DFT results

rock-salt KBr (space group Fm-3m) was studied in GW (G0W0@r2SCAN), where its photon energy at which the absorption coefficient reaches 10 μm⁻¹ equals 7.472 eV, its reflectivity R(λ = 589 nm) equals 4.713 %, its refractive index at 589 nm equals 1.555, its Im(ñ) at 589 nm equals 0.000, its refractive index at 193 nm equals 1.774 and its Im(ñ) at 193 nm equals 0.000. Measurements on it find a refractive index of 1.56 (at 587.6 nm, 295 K).
Sc4SiGe3O14 (space group R-3m, no. 166) was studied in r2SCAN, where its photon energy at which the absorption coefficient reaches 10 μm⁻¹ equals 5.146 eV, its reflectivity R(λ = 589 nm) equals 12.74 %, its refractive index at 589 nm equals 2.110, its Im(ñ) at 589 nm equals 0.000, its refractive index at 193 nm equals 2.446 and its Im(ñ) at 193 nm equals 1.114.
InGaAl8As4Sb6 (space group Pm, no. 6) was studied in mTASK, where its photon energy at which the absorption coefficient reaches 10 μm⁻¹ equals 3.060 eV, its reflectivity R(λ = 589 nm) equals 25.49 %, its refractive index at 589 nm equals 3.039, its Im(ñ) at 589 nm equals 0.039, its refractive index at 193 nm equals 1.680 and its Im(ñ) at 193 nm equals 2.885.
SrInGaS4 (space group I222) was studied in HSE06, where its photon energy at which the absorption coefficient reaches 10 μm⁻¹ equals 4.348 eV, its reflectivity R(λ = 589 nm) equals 15.30 %, its refractive index at 589 nm equals 2.285, its Im(ñ) at 589 nm equals 0.000, its refractive index at 193 nm equals 2.716 and its Im(ñ) at 193 nm equals 1.286.
scandium niobate (space group Pnc2, no. 30) was studied in PBEsol, where its photon energy at which the absorption coefficient reaches 10 μm⁻¹ equals 3.732 eV, its reflectivity R(λ = 589 nm) equals 19.17 %, its refractive index at 589 nm equals 2.557, its Im(ñ) at 589 nm equals 0.000, its refractive index at 193 nm equals 1.828 and its Im(ñ) at 193 nm equals 1.608.
Pb2Sn2SeTe3 (space group Cm, no. 8) was studied in sX-LDA, where its photon energy at which the absorption coefficient reaches 10 μm⁻¹ equals 0.969 eV, its reflectivity R(λ = 589 nm) equals 71.22 %, its refractive index at 589 nm equals 5.511, its Im(ñ) at 589 nm equals 5.849, its refractive index at 193 nm equals 1.305 and its Im(ñ) at 193 nm equals 1.828.
Within HSE06, TlCrBF6 (space group P1, no. 1) (remark: doubtful: the result may have an error that comes from the set-up or the analysis) is found to have a photon energy at which the absorption coefficient reaches 10 μm⁻¹ of 6.457 eV.
Within HSE06, CdAl4Sb4Se (space group Cm) is found to have a photon energy at which the absorption coefficient reaches 10 μm⁻¹ of 2.804 eV, a reflectivity R(λ = 589 nm) of 32.34 %, a refractive index at 589 nm of 3.632, an Im(ñ) at 589 nm of 0.129, a refractive index at 193 nm of 1.179 and an Im(ñ) at 193 nm of 2.541.